Calculated properties

* RuNiAl2 (Pmn2_1): MACE-MPA-0 (machine-learned potential) (remark: doubtful: it relaxed to a cell whose proportions differ from the given one's by over 8%) arithmetic mean of the Voigt and Reuss shear moduli 22.51 GPa, VRH Young's modulus 63.85 GPa, Poisson's ratio (Voigt–Reuss–Hill average) 0.418, longitudinal acoustic velocity (polycrystalline average) 5.051 km/s, transverse elastic wave velocity in the polycrystal 1.895 km/s, θD^el 264.7 K
* YIn4N5 (I4/mmm): PET-OMat-S (machine-learned potential) arithmetic mean of the Voigt and Reuss shear moduli 94.18 GPa, VRH Young's modulus 235.3 GPa, elastic tensor component C11 286.8 GPa, elastic tensor component C12 57.07 GPa, elastic tensor component C13 115.3 GPa, elastic tensor component C33 260.2 GPa
* Cd2SeTe (P-4m2): SevenNet-l3i5 (machine-learned potential) arithmetic mean of the Voigt and Reuss shear moduli 12.38 GPa, VRH Young's modulus 33.42 GPa, relative energy vs. the P3m1 polymorph -7.48 meV/atom, Poisson's ratio (Voigt–Reuss–Hill average) 0.350, longitudinal acoustic velocity (polycrystalline average) 3.144 km/s, transverse elastic wave velocity in the polycrystal 1.512 km/s
* La2ScFeO6 (Pm): PET-OMat-S (machine-learned potential) arithmetic mean of the Voigt and Reuss shear moduli 38.65 GPa, VRH Young's modulus 101.1 GPa, Poisson's ratio (Voigt–Reuss–Hill average) 0.308, longitudinal acoustic velocity (polycrystalline average) 5.289 km/s, transverse elastic wave velocity in the polycrystal 2.786 km/s, θD^el 369.4 K
* TiNiAl2 (Pmn2_1): PET-OMat-S (machine-learned potential) arithmetic mean of the Voigt and Reuss shear moduli 48.45 GPa, VRH Young's modulus 128.7 GPa
* GeSi2C3 (P63mc): r²SCAN arithmetic mean of the Voigt and Reuss shear moduli 187.8 GPa, VRH Young's modulus 436.5 GPa, elastic tensor component C11 487.6 GPa, elastic tensor component C12 106.3 GPa, elastic tensor component C13 50.07 GPa
* Fe2CuNi (P3m1): EAM (force field) arithmetic mean of the Voigt and Reuss shear moduli 39.57 GPa, VRH Young's modulus 107.8 GPa, elastic tensor component C11 200.1 GPa, elastic tensor component C12 139.1 GPa, elastic tensor component C13 63.49 GPa, elastic tensor component C33 241.1 GPa
* Al5P3AsSb (R3m): PET-OMAD-S (machine-learned potential) arithmetic mean of the Voigt and Reuss shear moduli 34.84 GPa, VRH Young's modulus 89.83 GPa, Poisson's ratio (Voigt–Reuss–Hill average) 0.289, Vickers hardness predicted by an empirical model 5.261 GPa, longitudinal acoustic velocity (polycrystalline average) 6.115 km/s, transverse elastic wave velocity in the polycrystal 3.330 km/s
* Ga5AlN5As (Cm): SevenNet-l3i5 (machine-learned potential) arithmetic mean of the Voigt and Reuss shear moduli 60.53 GPa, VRH Young's modulus 157.6 GPa, Poisson's ratio (Voigt–Reuss–Hill average) 0.301, Vickers hardness predicted by an empirical model 9.141 GPa, longitudinal acoustic velocity (polycrystalline average) 6.227 km/s, transverse elastic wave velocity in the polycrystal 3.321 km/s
* YSc2InN4 (R3m): MACE-MPA-0+D3(BJ) (machine-learned potential) arithmetic mean of the Voigt and Reuss shear moduli 123.4 GPa, VRH Young's modulus 302.5 GPa, elastic tensor component C11 372.6 GPa, elastic tensor component C12 109.7 GPa, elastic tensor component C13 92.97 GPa, elastic tensor component C33 324.3 GPa
* B3As2Sb (Imm2): PET-MAD-S 1.6 (machine-learned potential) arithmetic mean of the Voigt and Reuss shear moduli 105.9 GPa, VRH Young's modulus 247.1 GPa, Poisson's ratio (Voigt–Reuss–Hill average) 0.166, Vickers hardness predicted by an empirical model 15.99 GPa, longitudinal acoustic velocity (polycrystalline average) 6.885 km/s, transverse elastic wave velocity in the polycrystal 4.355 km/s
* inverse perovskite Sc3InC: GGA-PBE arithmetic mean of the Voigt and Reuss shear moduli 82.06 GPa, VRH Young's modulus 192.5 GPa, elastic tensor component C11 212.3 GPa, elastic tensor component C12 41.11 GPa, elastic tensor component C44 79.76 GPa, Poisson's ratio (Voigt–Reuss–Hill average) 0.173
* molybdenum diboride (P6_3/mmc): PET-OMAD-S (machine-learned potential) arithmetic mean of the Voigt and Reuss shear moduli 211.8 GPa, VRH Young's modulus 511.4 GPa, elastic tensor component C11 543.0 GPa, elastic tensor component C12 132.3 GPa, elastic tensor component C13 162.1 GPa, elastic tensor component C33 634.5 GPa; vs lab value: MoB2 (phase not stated): Young's modulus = 569 GPa
* cadmium(II) oxide (Fm-3m): GGA-PBEsol arithmetic mean of the Voigt and Reuss shear moduli 47.65 GPa, VRH Young's modulus 128.7 GPa, transverse elastic wave velocity in the polycrystal 2.410 km/s, θD^el 343.2 K, elastic tensor component C11 210.7 GPa, elastic tensor component C12 113.9 GPa; vs lab value: Debye temperature = 255 K (NaCl type, 298 K, diffraction, X-ray Debye-Waller factors)
* Cd4Zn2SSe5 (P3m1): Stillinger-Weber (force field) arithmetic mean of the Voigt and Reuss shear moduli 31.71 GPa, VRH Young's modulus 80.73 GPa, elastic tensor component C11 110.8 GPa, elastic tensor component C12 40.28 GPa, elastic tensor component C13 33.12 GPa, elastic tensor component C33 99.96 GPa
* gallium(III) arsenide: GFN1-xTB (tight binding) arithmetic mean of the Voigt and Reuss shear moduli 29.75 GPa, VRH Young's modulus 75.78 GPa, total energy per atom referenced to the wurtzite (B4) structure -4.92 meV/atom; vs lab value: shear modulus = 46.6 GPa, Young's modulus = 120 GPa (zincblende)
* Zr2N2O (I4/mmm): GGA-PBE arithmetic mean of the Voigt and Reuss shear moduli 38.85 GPa, VRH Young's modulus 107.2 GPa, maximum zone-centre phonon frequency ω_max of the modelled cell 800.7 1/cm, Poisson's ratio (Voigt–Reuss–Hill average) 0.380, longitudinal acoustic velocity (polycrystalline average) 6.919 km/s, transverse elastic wave velocity in the polycrystal 3.048 km/s
* Cd2ZnTe3 (P3m1): MACE-MPA-0 (machine-learned potential) arithmetic mean of the Voigt and Reuss shear moduli 13.64 GPa, VRH Young's modulus 36.44 GPa, elastic tensor component C11 58.20 GPa, elastic tensor component C12 27.12 GPa, elastic tensor component C13 23.30 GPa, elastic tensor component C33 69.27 GPa
* KBiO2 (R-3m): MACE-MPA-0 (machine-learned potential) arithmetic mean of the Voigt and Reuss shear moduli 34.23 GPa, VRH Young's modulus 87.73 GPa, elastic tensor component C11 128.0 GPa, elastic tensor component C12 45.39 GPa, elastic tensor component C13 38.00 GPa, elastic tensor component C33 106.8 GPa
* PtCu2Al (R-3m): PET-OMat-S (machine-learned potential) arithmetic mean of the Voigt and Reuss shear moduli 57.77 GPa, VRH Young's modulus 154.1 GPa, elastic tensor component C11 235.0 GPa, elastic tensor component C12 118.5 GPa, elastic tensor component C13 100.7 GPa, elastic tensor component C33 277.5 GPa
* L12 Pt3Fe: EAM (force field) (remark: not the ground state) arithmetic mean of the Voigt and Reuss shear moduli 78.44 GPa, VRH Young's modulus 214.9 GPa, elastic tensor component C11 346.5 GPa, elastic tensor component C12 239.5 GPa, elastic tensor component C44 101.4 GPa, Poisson's ratio (Voigt–Reuss–Hill average) 0.370
* Al2InN3 (P-3m1): r²SCAN arithmetic mean of the Voigt and Reuss shear moduli 160.8 GPa, VRH Young's modulus 394.2 GPa, elastic tensor component C11 484.5 GPa, elastic tensor component C12 141.3 GPa, elastic tensor component C13 83.60 GPa
* silicon dioxide (Fd-3m): PET-MAD-S 1.6 (machine-learned potential) arithmetic mean of the Voigt and Reuss shear moduli 53.72 GPa, VRH Young's modulus 143.8 GPa, elastic tensor component C11 186.2 GPa, elastic tensor component C12 128.6 GPa, elastic tensor component C44 81.42 GPa; vs lab value: SiO2 (amorphous, fused silica): Young's modulus = 72 GPa (fibre); SiO2 (amorphous, vitreous): shear modulus = 31 GPa (298 K)
* Y2ScInN4 (C2/m): PET-MAD-S 1.6 (machine-learned potential) arithmetic mean of the Voigt and Reuss shear moduli 104.5 GPa, VRH Young's modulus 259.8 GPa, Poisson's ratio (Voigt–Reuss–Hill average) 0.242, longitudinal acoustic velocity (polycrystalline average) 7.076 km/s, transverse elastic wave velocity in the polycrystal 4.125 km/s, θD^el 575.0 K